AFQMC gives ordered Mg0.5Cd0.5SiAs2 (#82) a cohesion energy of 3.284 eV atom⁻¹.
DFT-HSE06 predicts that In6P3SbAs2 (#8) has a calculated minimum direct band gap of 0.445 eV and a reciprocal of the direction-averaged inverse hole effective mass of 0.125 m_e.
r2SCAN+D3(BJ) predicts that ordered In0.4Ga0.2Al0.4P0.6Sb0.4 (#8) has a me* of 0.41 m_e.
DFT-r2SCAN predicts that YRuAl (P-62m) has a heat of formation of -0.6 eV atom⁻¹.
DFT-HSE06 gives ordered Cd0.25Zn0.75O (#160) ((11-20)-plane biaxial strain: -2.4%) a calculated minimum direct band gap of 1.677 eV and a mean in-plane stress (negative in compression) of -4.650 GPa. As measured, Cd0.25Zn0.75O (alloy, P63mc) has a band gap of 2.46 eV (film, near-band-edge luminescence).
DFT-r2SCAN predicts that Pb3CdSe4 (C2/m) (-2.25% biaxial strain in the (010) plane, other dimensions held) (remark: without LO-TO splitting) has an ω_max(Γ) of 161 cm^-1.
AM05 predicts that K2NaN9 (#12) has a reciprocal of the direction-averaged inverse hole effective mass of 2.490 m_e and a ΔH_mix relative to KN3 (R-3m) and NaN3 (R-3m) of 5.320 meV/atom.
DFT-r2SCAN gives IrSn2 (#225) a lattice parameter along the a axis of 6.368 Å, a crystallographic density Dx of 11.05 g/cm³, an average nearest-neighbour interatomic distance of 2.758 Å and a mean bond length at the Sn site for 4-fold coordination of 2.758 Å. In experiments on it, a = 6.34 Å (cF12).
optB88-vdW gives B2 NiAl (Pm-3m) (+1% uniaxial strain along [110]) an atomic volume of 12 Å3/atom. When unstrained NiAl (Pm-3m) is measured, the volume is 11.96 Å³/atom (diffraction).
DFT-HSE06 gives MnPt5 (Cmmm) a minimum optical phonon frequency ω_min at the Γ point (imaginary modes negative) of 97.73 cm^-1.
DFT-PBEsol predicts that Y2CoCuC (P4/mmm) has a calculated bandgap of 0.0 eV.
DFT (LDA) gives HgSnSe (#67) ((001)-plane biaxial strain: +2%) a calculated bandgap of 0.0 eV.
revTPSS predicts that CaHfNbIr2 (#119) (at the lattice parameters of CaTiNbIr2) has an electronic DOS in a window of about ±0.2 eV centered on the Fermi energy of 0.533 states/eV per atom.
TASK predicts that Al3BN4 (#160) has a calculated bandgap of 4.2 eV.
DFT-PBEsol predicts that WHfVO6 (#3) has a mean bond length between the V site and its 4 nearest neighbours of 1.807 Å.
DFT-PBEsol gives ordered In0.5Ga0.5P0.5As0.5 (#160) ((0001)-plane biaxial strain: -1.5%) (remark: doubtful: the gap is so narrow that the bands may be crossed or inverted) a calculated minimum direct band gap of 0.023 eV.
DFT-PBEsol predicts that double perovskite Sr2AlTaO6 (Fm-3m) has a minimum optical phonon frequency ω_min at the Γ point (imaginary modes negative) of -44.84 cm^-1.
DFT-HSE06 predicts that ordered BeCd0.5Zn0.5Se2 (#38) has a calculated bandgap of 2.8 eV.
DFT-PBEsol gives BaPb2V6O18 (#5) (remark: without LO-TO splitting) an ω_max(Γ) of 965 cm^-1.
DFT-PBEsol predicts that Ag2Cu (#139) has an intrinsic resistivity at 300 K of 2 μΩ cm.
PET-OMat-S (machine-learned potential) gives LuRhAu2 (P4/mmm) (on the lattice of ScRhAu2) a minimum optical phonon frequency ω_min at the Γ point (imaginary modes negative) of 101.5 cm^-1.
r2SCAN+D3(BJ)-ATM predicts that ordered CsAuZn0.5Hg0.5Te2 (#21) has a reciprocal of the direction-averaged inverse hole effective mass of 0.577 m_e, an ω_max(Γ) of the simulation cell of 193.8 cm^-1 and a ΔH_mix relative to CsAuHgTe2 (Cmme) and CsAuZnTe2 (Cmme) of 4.086 meV/atom.
GW (G0W0 from PBE) gives Pb4CdSe5 (#166) a calculated minimum direct band gap of 0.601 eV.
HSEsol predicts that CsZnAs (#129) has a calculated minimum direct band gap of 0.421 eV.